Simulation summary

We ran PBEsol on PtFe4Ni3 (space group C2) (+1.5% uniaxial strain along [100]) and found that its largest Pt–ligand distance in the first coordination shell is 2.586 Å and its average Poisson strain is -0.458 %.
We ran PET-OMat-S (machine-learned potential) on CoNiCuAl2 intermetallic (space group P3m1) (remark: without LO-TO splitting) and found that its highest Γ-point phonon frequency is 392 cm-1.
We ran rVV10 on C6H14N2Te10 (space group P-1) and found that its lattice constant a is 6.009 Å, its cell parameter along the b axis is 9.333 Å, its cell parameter along the c axis is 11.32 Å, its crystal density is 4.029 g/cm3, its mean nearest-neighbour (NN) spacing is 1.530 Å and its smallest first-neighbour distance of hydrogen is 1.101 Å.
We ran r²SCAN on Sc3RuIr2Al3 (space group P-62m) and found that its calculated bandgap is 0.0 eV.
We ran PET-OMAD-S+D3(BJ) (machine-learned potential) on ZrMo2S8 (zirconium molybdenum sulfide) (space group P-3m1) (remark: doubtful: the cell is unstable against strain in DFT) and found that its K0 is 33 GPa.
When Mn2P (space group P63/mmc) is calculated with HISS, the average volume per atom is 11 A^3/atom. As measured, Mn2P (P-62m) has a volume of 12.26 Å³/atom (diffraction).
When Cr2CdGeO6 (space group R3) (on the lattice of CdCr2SnO6) is calculated with PBEsol (remark: doubtful), the mh* (harmonic average over directions) is 3.370 m0.
We ran HSE06 on Re (space group P63/mmc) and found that its mean density of states in a window of roughly ±0.2 eV centred on EF is 0.525 states/eV per atom and its mean Fermi speed is 7.023 10⁵ m/s.
We ran HSE06 on CuAg4Zn4 intermetallic (space group I4/mmm) (on the lattice of AuAg4Zn4) and found that its calculated bandgap is 0.0 eV.
When cubic double perovskite MoFeBa2O6 (-2.4% biaxial strain in the (110) plane) is calculated with r²SCAN, the mean density of states in a window of roughly ±0.2 eV centred on EF is 0.171 states/eV per atom, the spin polarisation near the Fermi level is -100 %, the largest local magnetic moment (spin contribution) is 3.883 Bohr magnetons and the mean biaxial stress (tension positive) is -8.269 GPa. In the lab, unstrained MoFeBa2O6 (Fm-3m) shows an ordered moment of 4.1 μB (for Fe, 10 K, neutron powder diffraction).
We ran MACE-MPA-0 (machine-learned potential) on AgAcSO6 (space group P312) and found that its average volume per atom is 14 A^3/atom.
We ran PBEsol on SbFeO3 (space group Pnma) (remark: not the ground state; doubtful) and found that its average volume per atom is 11 A^3/atom.